HSE run on Ba5Bi2O2(0 0 1) (C2/m), 15.5 Å thick film finished: theoretical E_g = 1.17 eV
HSE run on Nb2Ru (Fmmm) finished: theoretical E_g = 0.00 eV
HSE run on SnAs(10-10) (P63/mmc), 6.9 Å thick film finished: theoretical E_g = 0.00 eV
HSE run on Ni2AuCu(1 0 0) (I-4m2), 3.7 Å thick film finished: theoretical E_g = 0.00 eV
vdW-DF2 run on K4InCl5 (I4/m) finished: theoretical E_g = 3.42 eV
r²SCAN run on IrAg2Zn8 (Immm), (001) surface, 5.7 Å film finished: theoretical E_g = 0.00 eV
HSE run on Hf3Ta3W2C8 (P2/m) finished: theoretical E_g = 0.00 eV
HSE run on PdZn5(0 1 0) (Cmmm), 11.5 Å thick film finished: theoretical E_g = 0.00 eV
r²SCAN run on KSmS2 (R-3m) finished: theoretical E_g = 0.00 eV
HSE run on CsK2I3 (I4/mmm) finished: theoretical E_g = 4.78 eV
LDA run on V5Ir(0 1 0) (Cmmm), 18.7 Å thick film finished: theoretical E_g = 0.00 eV
HSE run on FrK2H3(11-20) (P-3m1), 8.3 Å thick film finished: theoretical E_g = 3.05 eV
HSE run on BaCrO4(1 1 0) (I41/amd), 5.6 Å thick film finished: theoretical E_g = 4.38 eV [measured: bulk BaCrO4 (Pnma): band gap 2.63 eV (powder, UV-visible diffuse reflectance)]
HSE run on Sr2CuO2ClBr(1 0 0) (I4mm), 5.9 Å thick film finished: theoretical E_g = 0.00 eV
vdW-DF2 run on Hf5NbRh4 (P4/mmm), (110) surface, 4.7 Å film finished: theoretical E_g = 0.00 eV
HSE run on Al4GaP3As2(0 1 0) (Cm), 7.8 Å thick film finished: theoretical E_g = 2.01 eV
HSE run on LaRh4In6 (I-42m) finished: theoretical E_g = 0.00 eV
HSE run on MgCu2GeSe4(1 0 0) (I-42m), 11.4 Å thick film finished: theoretical E_g = 1.54 eV
HSE run on BaSnO3 (C2/c) finished: theoretical E_g = 4.09 eV [measured: BaSnO3 (perovskite, Pm-3m): band gap 3.1 eV]
HSE run on Ti2NbPd (P4/mmm) finished: theoretical E_g = 0.00 eV
LDA run on WReS2Se2 (Cm), sheet, 1 layer finished: theoretical E_g = 0.00 eV
r²SCAN+D3(BJ)-ATM run on V2Pt3S3Se7 (Cm), sheet, 1 layer finished: theoretical E_g = 0.30 eV
r²SCAN+SOC run on BaIrPdIn2(1 0 0) (P4/nmm), 7.0 Å thick film finished: theoretical E_g = 0.00 eV
r²SCAN run on HgGa2Se2(0 1 0) (C2/m), 9.3 Å thick film finished: theoretical E_g = 1.15 eV
r²SCAN run on ZrPbO4 (I41md) finished: theoretical E_g = 1.26 eV
PBEsol+DMFT run on BaCoSi2 (Pmmn) finished: theoretical E_g = 0.00 eV
HISS run on MnFe3CoPd2Ni (C2/m) finished: theoretical E_g = 0.00 eV
HSE run on HfAgGe2(1 0 0) (P4/nmm), 3.8 Å thick film finished: theoretical E_g = 0.00 eV
HSE run on Ca2CuS3 (C2/m) finished: theoretical E_g = 0.00 eV
HSE run on Ti5In (Amm2), (010) surface, 5.9 Å film finished: theoretical E_g = 0.00 eV
HSE run on NiSb2 (Pa-3) finished: theoretical E_g = 0.00 eV
r²SCAN run on Zr2Ge, (100) film, ~10 Å thick, outermost Zr replaced by Hf finished: theoretical E_g = 0.00 eV